Computed values

Compound, Space group, Case, experiment, Functional, Remark, Calculated band gap Eg [eV]
Ni6 P4 Ti1, "P-6m2, no. 187", -, -, TPSS, -, 0.0
Cs2 S3 Se1 Sr1 Zn2, "Cm, no. 8", -, -, HSE06, -, 3.3
Al1 As1 Ga3 Sb3, "Pmm2, no. 25", "biaxial ε∥ = +2.4%, (100) plane", -, r²SCAN, doubtful: the gap is so narrow that the bands may be crossed or inverted, 0.1
AgAl, I41/amd, on the lattice of AgIn, -, HSE06, -, 0.0
CsCl-type RbI, "Pm-3m, no. 221", -, RbI (Fm-3m): optical gap 5.7 eV (lowest absorption peak), PBEsol, -, 3.4
MgLa2SnO6, R-3, -, -, r2SCAN+D3(BJ)-ATM, -, 5.1
RuRh2Al3, P4/mmm, on the lattice of RuCo2Al3, -, LDA, -, 0.0
C2 Ca1 Ni2 Sr1, "Fmmm, no. 69", -, -, v2-sregTM, -, 0.0
B6 P1 Sb5, "P31m, no. 157", "[11-20], [0001] shear strain component = +3%", -, rev-vdW-DF2, -, 0.8
Cu1 W2, "P-3m1, no. 164", -, -, HSE06, -, 0.0
Au1 Zr1, "Pmma, no. 51", -, -, HSE06, -, 0.0
CaZnO2, Cmcm, -, -, DD-RSH-CAM, -, 5.2